Simulation summary

Y<sub>2</sub>NiO<sub>4</sub> (I4/mmm) | GAM | highest spin moment of any atom: 1.254 Bohr magnetons
aluminum diboride (P6/mmm) | optB86b-vdW | mean atomic volume: 9 A^3/atom
PtSSe (R-3m), R-3m order with 38% unlike pairs | HSE06+D3(BJ) (remark: doubtful: it includes the strain energy of another functional's geometry) | E<sub>f</sub>: -0.4 eV atom⁻¹
ordered Si<sub>0.5</sub>Sn<sub>0.5</sub> (P-3m1) | DFT (PBEsol) (remark: without LO-TO splitting) | maximum zone-center phonon frequency (no LO-TO splitting): 452 cm⁻¹
rhombohedral cadmium metastannate | r2SCAN meta-GGA | mean atomic volume: 13 A^3/atom
CaAlBr<sub>6</sub> (Fm-3m) | AM05 | density of states N(E) averaged over approximately E<sub>F</sub> ± 0.2 eV: 0.961 states/eV per atom
K<sub>2</sub>CdSiTe<sub>4</sub> (I-42m) | DFT (PBEsol) | lowest Γ-point phonon frequency excluding acoustic modes (imaginary reported as negative): 40.00 cm⁻¹
BeCd5Te6 (P3m1), +1.2% biaxial strain in the (11-20) plane | r2SCAN meta-GGA | effective mass of electrons: 0.11 m0
Ti<sub>4</sub>W<sub>5</sub> (P-3m1) | r2SCAN+SOC | calculated energy gap: 0.0 eV
Cs2ScAgCl6 (Fm-3m) | r2SCAN meta-GGA | mean atomic volume: 29 A^3/atom
VAgCd2 (P4/mmm) | DFT (PBEsol) | mean atomic volume: 18 A^3/atom
orthorhombic barium disilicide, (010) plane strained biaxially by +1.5% | HSE06 hybrid DFT | calculated E<sub>g</sub>^dir: 1.549 eV [experiment: BaSi2 (Pnma): smallest direct gap 1.39 eV (film, 500 nm, 295 K, direct absorption edge from photocurrent spectrum)]
C7H10O5 (P1) | HSE06 hybrid DFT (remark: doubtful) | effective mass of electrons: 4.45 m0
SnAu<sub>2</sub>F<sub>8</sub> (P-1) | LMBJ | calculated E<sub>g</sub>^dir: 2.263 eV
β-tridymite silica, under +3.6% shear between [1-100] and [0001] | HSE06 hybrid DFT (remark: doubtful) | hole effective mass (harmonic mean over directions): 1.410 m0
CoCuSb<sub>3</sub> (P6<sub>3</sub>mc) | MACE-MPA-0 (machine-learned potential) | VRH shear modulus G: 22.90 GPa | modulus of elasticity (Hill average): 63.12 GPa | elastic modulus C<sub>11</sub>: 116.7 GPa | elastic modulus C<sub>12</sub>: 70.60 GPa | elastic modulus C<sub>13</sub>: 72.76 GPa | elastic modulus C<sub>33</sub>: 110.6 GPa
FeCo<sub>4</sub>Ni<sub>8</sub> (C2/m), under 2 GPa | SevenNet-l3i5 (machine-learned potential) | mean atomic volume: 11 A^3/atom
Nb<sub>6</sub>NiPt (Pm-3) | RPA@r2SCAN | E<sub>f</sub>: -0.2 eV atom⁻¹
VRuCoIn (P4mm) | PBEsol+DMFT | calculated energy gap: 0.0 eV
Zn<sub>2</sub>PN<sub>3</sub> (Cmc2<sub>1</sub>), +2.4% uniaxial deformation along [100], cell otherwise fixed | DFT (PBEsol) | calculated E<sub>g</sub>^dir: 3.284 eV
Ir<sub>3</sub>CuAl<sub>4</sub> (Pmmm) | r2SCAN meta-GGA | mean atomic volume: 13 A^3/atom
MnRu<sub>4</sub>Pb<sub>3</sub> (I4/mmm) | optB88-vdW | density of states N(E) averaged over approximately E<sub>F</sub> ± 0.4 eV: 0.682 states/eV per atom | highest spin moment of any atom: 3.431 Bohr magnetons
ScLiHfSe<sub>4</sub> (Imma) | DFT (PBEsol) | effective mass of electrons: 0.35 m0
HfZr3STe7 (P3m1), -1.6% biaxial strain in the (0001) plane | r2SCAN+D3(BJ) | density of states N(E) averaged over approximately E<sub>F</sub> ± 0.4 eV: 0.266 states/eV per atom | energy relative to the unstrained structure: 4.986 meV atom⁻¹ | average in-plane stress (tensile positive): -1.571 GPa